Simulation summary

rocksalt KBr, geometry from r2SCAN plus rVV10 nonlocal correlation
functional: G0W0 from r2SCAN
calculated band gap: 7.56 eV
expt.: band gap = 7.3 eV (300 K)

RhSi in P2<sub>1</sub>/c, monoclinic
functional: PBE0
volume: 12.9 Å³ per atom
expt.: volume = 13.04 Å³/atom (diffraction)